Simulation summary

compound & space group & method & average volume per atom [Å^3/atom] & experiment \\
\hline
TlS & #140 & DFT (PBE) & 27.9 & volume 25.76 Å³/atom (diffraction) \\
vacancy-ordered double perovskite Cs2TeCl6 & Fm-3m & r2SCAN+rVV10 & 31.0 & volume 31.69 Å³/atom (diffraction) \\
ZnIBr$_{2}$Cl & #15 & r2SCAN+rVV10 & 32.8 & - \\
MnSn2F6 & Fmm2 & r2SCAN+rVV10 & 14.5 & - \\